Calculated properties

r2SCAN+SOC gives MnSnF6 (Fm-3m) (remark: not the ground state) a largest on-site spin moment of 4.631 μ_B and a largest magnitude of the atomic orbital moment μ_L of 0.000 μ_B.
LDA gives KCoO2 (P4/nmm) (+2% biaxial strain in the (001) plane) (remark: not the ground state) a largest on-site spin moment of 2.825 μ_B.
HSE06 predicts that wolframite-type NiMoO4 (P2/c) (-3% biaxial strain in the (001) plane) (remark: not the ground state) has a largest on-site spin moment of 1.726 μ_B, a strain energy E_s of 17.65 meV per atom and a half-trace of the in-plane stress tensor (compression negative) of -9.269 GPa. In the lab, unstrained NiMoO4 (C2/m) shows an ordered moment of 1.45 μB (for Ni, 1.5 K, neutron powder diffraction).
rVV10 gives PrHI2 (#194) a largest on-site spin moment of 1.912 μ_B.
B3LYP gives FrFeF6 (#166) a largest on-site spin moment of 2.542 μ_B.
PBEsol+SOC predicts that TiCrSi3C5 (#156) has a largest on-site spin moment of 1.951 μ_B and a largest magnitude of the atomic orbital moment μ_L of 0.020 μ_B.
HSE06 predicts that FeCuC5N6O (#107) (-2.4% biaxial strain in the (001) plane) has a largest on-site spin moment of 0.778 μ_B, a strain energy E_s of 13.22 meV per atom and a half-trace of the in-plane stress tensor (compression negative) of -4.716 GPa.
HSEsol gives Ba2OsInO6 (#225) (remark: not the ground state) a largest on-site spin moment of 1.625 μ_B.
HSE06 predicts that TiCrSi4C6 (#25) has a largest on-site spin moment of 2.006 μ_B.
mBEEF predicts that AgMnO2 (C2/m) (+2% biaxial strain in the (100) plane) (remark: not the ground state) has a largest on-site spin moment of 3.766 μ_B.
WC predicts that Ba2CrNbSO5 (I4mm) (remark: not the ground state) has a largest on-site spin moment of 2.660 μ_B.
PBEsol predicts that Ba2MnTeO6 (#225) (-0.75% biaxial strain in the (001) plane) (remark: not the ground state) has a largest on-site spin moment of 4.065 μ_B, a strain energy E_s of 0.787 meV per atom and a half-trace of the in-plane stress tensor (compression negative) of -1.408 GPa. In experiments on unstrained Ba2MnTeO6 (Fm-3m), the ordered moment is 4.34 μB (for Mn, 2.1 K, neutron powder diffraction).